Calculated properties

* PdPtGe2 [Pmn21]: PBEsol density 11.59 g/cm³, mean distance to the nearest neighbour 2.484 Å, lattice constant a 3.656 Å, lattice constant b 5.726 Å, lattice constant c 6.118 Å, mean distance from the Pt site to its 10 nearest neighbours 2.725 Å
* Si2 Ta1 Zr1 [#26]: r2SCAN density 8.350 g/cm³, mean distance to the nearest neighbour 2.535 Å, lattice constant a 3.785 Å, lattice constant b 10.28 Å, lattice constant c 6.714 Å, mean distance from the Ta site to its 7 nearest neighbours 2.673 Å
* B2 Fe1 [#191]: PBEsol density 6.077 g/cm³, mean distance to the nearest neighbour 1.900 Å, lattice constant a 3.033 Å, lattice constant c 2.656 Å, mean distance from the Fe site to its 12 nearest neighbours 2.198 Å [measured: a = 3.045, c = 3.035 Å (diffraction)]
* C4 Na4 Pd1 Pt1 [#164]: PBEsol density 4.067 g/cm³, mean distance to the nearest neighbour 1.956 Å, lattice constant a 4.475 Å, lattice constant c 10.39 Å, mean distance from the Na site to its 9 nearest neighbours 2.914 Å
* Hg1 Mg2 Se1 Te2 [#119]: PBEsol density 5.179 g/cm³, mean distance to the nearest neighbour 2.697 Å, lattice constant a 4.505 Å, lattice constant c 18.43 Å, mean distance from the Mg site to its 4 nearest neighbours 2.691 Å
* CaMoTe2Cl [I-4m2]: LDA density 5.215 g/cm³, mean distance to the nearest neighbour 2.617 Å, lattice constant a 3.741 Å, lattice constant c 19.42 Å, mean distance from the Te site to its 2 nearest neighbours 2.598 Å
* N1 Ru4 [#221]: PBEsol density 11.34 g/cm³, mean distance to the nearest neighbour 2.135 Å, lattice constant a 3.943 Å, mean distance from the Ru site to its first shell of neighbours 2.516 Å
* O3 W1 [#221]: r2SCAN density 6.973 g/cm³, mean distance to the nearest neighbour 1.904 Å, lattice constant a 3.808 Å [measured: a = 3.772 Å (powder); O3 W1 (P21/c): density 7.16 g/cm³ (crystalline, approximate)]